First-principles data

Q: What does HSE06 hybrid DFT give for Sc₃As₂S (space group P3̄m1, #164) ((0001)-plane biaxial strain: +3.6%)?
A: The computed E_g is 0.00 eV.

Q: What does HSE06 hybrid DFT give for Ta₃MgC (space group Pm3̄m, #221)?
A: The computed E_g is 0.00 eV.

Q: What does optB88-vdW give for SrCaN4 (space group C2) (+1% uniaxial strain along [010])?
A: The computed E_g is 0.00 eV.

Q: What does DFT-LDA give for ZnPtNb (space group P6̄m2, #187)?
A: The computed E_g is 0.00 eV.

Q: What does LDA (VWN) give for ordered Sc₀.₆₂₅Ga₀.₃₇₅N (space group Pmmm, #47)?
A: The computed E_g is 0.57 eV.

Q: What does HSE06 hybrid DFT give for ordered Hf₀.₅Zr₁.₅Pd (space group P4mm, #99) (at 2 gigapascals)?
A: The computed E_g is 0.00 eV.

Task: estimate the DFT (PBEsol) result for SrAl2O4 (space group C2) (-0.75% biaxial strain in the (010) plane).
Answer: computed E_g 4.21 eV
In the lab, unstrained SrAl2O4 (P21) shows a band gap of 6.5 eV.

Q: What does HSE06 hybrid DFT give for LaSeF (space group P4/nmm, #129) (keeping the LaSF lattice)?
A: The computed E_g is 1.80 eV.
Experimentally, unstrained LaSeF (P4/nmm) has a band gap of 2.3 eV (powder, diffuse reflectance).

Task: estimate the HSE06 hybrid DFT result for GaHg₂KSe₄ (space group I4̄, #82).
Answer: computed E_g 0.83 eV

Task: estimate the PBEsol+DMFT result for CuCaO₂ (space group P4/mmm, #123).
Answer: computed E_g 0.00 eV
In experiments on it, the band gap is 1.5 eV.

Task: estimate the r2SCAN+D3(BJ)-ATM result for β-Ga2O3 (space group C2/m) (+3% biaxial strain in the (010) plane).
Answer: computed E_g 2.62 eV
As measured, unstrained Ga2O3 (β, C2/m) has a band gap of 4.6 eV.

Task: estimate the evGW0@r2SCAN result for ZnO (space group P6₃mc, #186) ((112̄0)-plane biaxial strain: +1%).
Answer: computed E_g 2.54 eV
Measurements on unstrained ZnO (adamantine, P63mc) find a band gap of 3.3 eV (300 K).

Task: estimate the HSE06 hybrid DFT result for MgCd4Te2Se3 (space group P1).
Answer: computed E_g 1.83 eV

Task: estimate the PBEsol+D3(BJ) result for wurtzite MgSe (space group P6₃mc, #186) ((0001)-plane biaxial strain: -1%).
Answer: computed E_g 2.75 eV
Experimentally, unstrained MgSe (zincblende, F-43m) has a band gap of 4.0 eV.

Task: estimate the r2SCANh result for Pt₂CsSe₃ (space group R3̄m, #166).
Answer: computed E_g 1.75 eV

Q: What does HSE06 hybrid DFT give for AlLaLi₂O₄ (space group I4̄2m, #121)?
A: The computed E_g is 6.61 eV.

Task: estimate the DD-PBE0 result for Rb₃CsTeHI (space group Imm2, #44).
Answer: computed E_g 3.90 eV

Q: What does HSE06 hybrid DFT give for CoRhYP₂ (space group I4̄m2, #119) (keeping the CaRhCoP₂ lattice)?
A: The computed E_g is 0.00 eV.

Task: estimate the TASK result for Ba3Lu4O9 (space group R32).
Answer: computed E_g 5.02 eV
When Ba3Lu4O9 (R3) is measured, the band gap is 5.64 eV (powder, diffuse reflectance).

Q: What does DFT (PBEsol) give for Ru₅Ge (space group P2/m, #10) (uniaxial strain ∥ [010]: +2%) (remark: doubtful: it relaxed to a cell whose proportions differ from the given one's by over 8%)?
A: The computed E_g is 0.00 eV.

Task: estimate the HSE06 hybrid DFT result for WZnN₂ (space group P6₃/mmc, #194) ((101̄0)-plane biaxial strain: -1.5%).
Answer: computed E_g 1.02 eV

Q: What does HSE06 hybrid DFT give for SnCuScS₃ (space group P2₁/m, #11)?
A: The computed E_g is 1.55 eV.

Q: What does rMS-RPBEl give for Al₂B₃N₅ (space group I4̄m2, #119) (at 5 gigapascals)?
A: The computed E_g is 2.73 eV.

Task: estimate the rev-vdW-DF2 result for α-HfNBr.
Answer: computed E_g 2.16 eV